At the PBE level, Hf substituting for Zr (14-fold site) in Zr5AgSb3 (P63/mcm) (10% Hf) shows a lattice constant a of 8.723 Å, a lattice constant c of 5.888 Å, a mean distance from the doped site to its 14 nearest neighbours of 3.242 Å and a change in volume per atom of -0.248 %.
According to MACE-MPA-0 (machine-learned potential), trigonal AgCu2Ni (P-3m1) has a formation energy of 0.14 eV/atom.
At the PET-MAD-S 1.6 (machine-learned potential) level, monoclinic Al4As4BSb (Cm) shows a formation energy of -0.32 eV/atom.
At the PBE level, the (010) surface of Ga2Te3 (Cc) (6.4 Å film) shows an ionization potential of 4.97 eV.
At the PBE level, a (100) slab of Fe2Ni3 (film thickness ~7 Å, {211}-oriented with respect to the parent cubic axes) shows a work function of 4.51 eV.
According to PBEsol, aluminum on the manganese site (Al_{Mn}) in monoclinic MnNi3O4 (P2/m) (1 out of 4) (remark: doubtful) has a density of states within about 0.4 eV of the Fermi level of 0.271 states/eV per atom and a spin polarisation near the Fermi level of 1.79 %.
At the WC level, platinum on the gold site (Pt_{Au}) in beta-AuTi3 (Pm-3n) (1 out of 8) shows a density of states within about 0.4 eV of the Fermi level of 1.148 states/eV per atom.
At the PBEsol level, the (110) surface of CoTi (Pm-3m) (16.6 Å film) (remark: doubtful) shows a density of states within about 0.2 eV of the Fermi level of 0.958 states/eV per atom and a largest spin moment on one atom of 0.690 μB.
According to HSE06@PBE, a two-dimensional (2D) nanosheet of monoclinic ordered WS0.5Se1.5 (P2/m) (1-layer slab) has a theoretical band gap of 2.19 eV.
At the PBEsol level, a two-dimensional (2D) nanosheet of monoclinic Bi2Sb2Se3Te3 (Cm) (1-layer slab) (remark: doubtful) shows an electron affinity of 4.84 eV.
At the r2SCAN level, the (110) face of fluorite-type nickel disilicide (thickness t = 7.6 Å) (remark: doubtful: it includes the strain energy of another functional's geometry) shows a surface energy of 1.23 J/m2.
At the LDA level, a two-dimensional (2D) nanosheet of rhombohedral PPbTe3 (R-3) (2-layer) shows a cleavage energy of 0.22 J/m2.
According to PBE, the (110) face of tetragonal CuW (P4/mmm) (thickness t = 11.2 Å) has a theoretical band gap of 0.00 eV.
According to HSE06@PBE, monoclinic Mo3S5Se3W (Pm) has a theoretical band gap of 1.35 eV.
Experiment gives Ag2CO3 (P21/m) a volume of 12.57 Å³/atom (diffraction). At the PET-OMat-S (machine-learned potential) level, Ag2CO3 (P21/m) shows a volume of 13.5 Å³/atom.
At the PET-OMat-S+D3(BJ) (machine-learned potential) level, orthorhombic IrS4Ta (Pmn2_1) shows a bulk modulus of 53 GPa.
According to PBE, the (0001) face of hexagonal Fe3Re (P6_3/mmc) (thickness t = 4.0 Å) has a density of states within about 0.2 eV of the Fermi level of 1.296 states/eV per atom, a spin polarisation near the Fermi level of -0.42 % and a largest spin moment on one atom of 0.918 μB.
According to PBE, a neutral carbon antisite on the silicon site (C_{Si}) in tetragonal C3GeSi4 (I-42m) (vs. pure elements, 32 atoms/cell) has a formation energy of 3.23 eV.
At the PBE level, triclinic AlAs4B6InP4 (P1) (remark: doubtful: it includes the strain energy of another functional's geometry) shows a formation energy of 0.00 eV/atom.
At the r2SCAN+rVV10 level, the (100) surface of NbMoAs4 (C2/m) (16.8 Å film) shows a density of states within about 0.2 eV of the Fermi level of 0.447 states/eV per atom.
At the PBE+D3(BJ) level, a sheet of SiSSe (P3m1) (3 layers) shows a mean distance to the nearest neighbour of 2.372 Å, a height between the outermost atoms of 14.54 Å and a mean spacing of the layers of 5.887 Å.
At the PBEsol level, Hf3Zr2TiN6 (P2/m) shows a mean distance from Ti to its 6 nearest neighbours of 2.220 Å and a mean distance from Zr to its 6 nearest neighbours of 2.256 Å.
According to PBE, the (11-20) face of rhombohedral NaYS2 (sodium yttrium sulfide) (R-3m) (thickness t = 3.9 Å) has an electron affinity of 2.48 eV.
At the PBEsol level, the (110) surface of inverse Heusler Mn2RuSi (F-43m) (8.1 Å film) (remark: doubtful) shows a surface energy of 2.90 J/m2.
According to r2SCAN, the (010) face of orthorhombic Rh2Sn (Pnma) (thickness t = 4.2 Å) has a theoretical band gap of 0.00 eV.
According to r2SCAN, a neutral silicon antisite on the tin site (Si_{Sn}) (site 1 of 2) in monoclinic GeN4SiSn (Pm) (vs. pure elements, 28 atoms/cell) has a formation energy of -4.20 eV.
At the HSE06 level, a sheet of Mg2SiSe6S (R3) (1 layer) (remark: doubtful) shows an ionization potential of 6.28 eV.
Experiment gives In2O3 (R-3c) a formation enthalpy of -925.92 kJ/mol (α, 298 K). According to PBE+rVV10L, corundum-type indium oxide (R-3c) (remark: doubtful: it includes the strain energy of another functional's geometry) has a formation energy of -1.64 eV/atom.
According to PET-OMAD-S (machine-learned potential), tantalum on the hafnium site (Ta_{Hf}) in tetragonal ordered Hf0.5Zr0.5N (P4/mmm) (1 out of 8) has a substitution energy of 1.66 eV.
According to vdW-DF-C09, hexagonal InY2 (P6_3/mmc) has a density of states within about 0.2 eV of the Fermi level of 1.335 states/eV per atom.
At the revTPSS level, monoclinic In3Ni (C2/m) shows a density of states within about 0.4 eV of the Fermi level of 0.469 states/eV per atom.
According to PBEsol, orthorhombic Hf2N3Ti (Immm) has a lattice constant a of 3.128 Å, a lattice constant b of 4.417 Å, a lattice constant c of 9.361 Å, a density of 11.48 g/cm³, a mean distance to the nearest neighbour of 2.194 Å and a shortest distance between two atoms of 2.193 Å.